| Compound | Space group | System | Theory | Remark | Result | lab value |
|---|---|---|---|---|---|---|
| TiNb2O4 | P-1 | - | r2SCAN+U | - | mean atomic volume 12.2 Å^3/atom | - |
| TeO2 | P212121 | - | HSE | - | calculated band gap 4.19 eV | TeO2 (P41212): optical gap = 3.5 eV |
| GeS2 | I41/a | - | HSE | - | formation energy from the elements -0.40 eV/atom | GeS2 (phase not stated): formation enthalpy = -125.4 kJ/mol (298 K) |
| Ba2MoN2 | C2/m | - | r²SCAN | - | calculated direct band gap 0.15 eV | - |
| MgIBr | P3m1 | - | HSE | - | calculated band gap 4.27 eV | - |
| Fe3VSeS3 | Cc | - | r2SCAN+D4 | - | largest local moment 3.23 Bohr magnetons; μ_0M_s 0.00 T; E(lowest non-FM order) − E(FM) -197 meV per magnetic atom | - |
| HfO2 | P21/m | - | r2SCAN+rVV10 | - | crystallographic density Dx 10.17 g/cm^3; cohesion energy 7.96 eV/atom | HfO2 (monoclinic, P21/c): cohesive energy = 7.6959 eV per atom (0 K); HfO2 (phase not stated): density = 10.2 g/cm³ |
| Sc2Zr | P63/mmc | - | r²SCAN | - | crystallographic density Dx 4.11 g/cm^3; cohesion energy 4.57 eV/atom; N(EF) 1.028 per eV per atom | - |
| Be6Al2O9 | P-31m | - | HSE | - | calculated band gap 8.75 eV | - |
| Zr2TiO6 | Fddd | (131)-oriented surface | r²SCAN | - | VBM depth below vacuum 7.46 eV | - |
| NiO | P63/mmc | - | r2SCAN+U | - | mean atomic volume 9.2 Å^3/atom | NiO (Fm-3m): volume = 9.11 Å³/atom (diffraction) |
| Zn2InAsN4 | Pmn21 | - | r²SCAN | - | modulus of rigidity (G) 79 GPa; Young's modulus 205 GPa | - |
| CaCu2ZnO4 | P42/mmc | - | r²SCAN | not an altermagnet | degree of spin polarisation of a current flowing in the best direction 0.00 %; largest altermagnetic splitting between spin-up and spin-down bands 0.00 eV; mean altermagnetic band splitting 0.000 eV | - |
| ScZrFe4 | F-43m | (110)-oriented surface | r²SCAN | - | E_surf 2.38 J/m2 | - |
| SrAg2SnO4 | I4/mmm | - | r²SCAN | - | crystallographic density Dx 7.06 g/cm^3; decomposition energy ΔEd (compound minus competing phases) 342 meV/atom; cohesion energy 4.03 eV/atom; N(EF) 0.16 per eV per atom | - |
| SmGdCrNiSi4 | Pmmn | (103)-oriented surface | r²SCAN | - | E_vac − EF 3.50 eV | - |
| La3ScGe3 | Cc | - | r²SCAN | - | crystallographic density Dx 6.06 g/cm^3; decomposition energy ΔEd (compound minus competing phases) 65 meV/atom; cohesion energy 4.83 eV/atom; N(EF) 0.47 per eV per atom | - |
| AuSe3 | P-1 | - | r2SCAN+rVV10 | - | mean atomic volume 23.5 Å^3/atom | - |
| CuMn3O4 | C2/m | - | r2SCAN+U | - | formation energy from the elements -1.71 eV/atom | - |
| BaIn2ZrSe6 | P21/c | - | r²SCAN | - | crystallographic density Dx 5.45 g/cm^3; decomposition energy ΔEd (compound minus competing phases) 53 meV/atom; cohesion energy 4.08 eV/atom | - |
| KAu3GeS4 | C2/c | - | r²SCAN | - | formation energy from the elements -0.49 eV/atom | - |
| Sc3AsO6 | P-1 | - | r2SCAN+rVV10 | - | crystallographic density Dx 3.79 g/cm^3; decomposition energy ΔEd (compound minus competing phases) 41 meV/atom; cohesion energy 6.50 eV/atom | - |
| TlNdTe2 | R-3m | - | HSE | 4f levels left out | calculated direct band gap 1.80 eV; calculated energy gap including spin-orbit interaction 0.82 eV | - |
| Ca3RuInP4 | Cm | - | r²SCAN | - | mean atomic volume 21.7 Å^3/atom | - |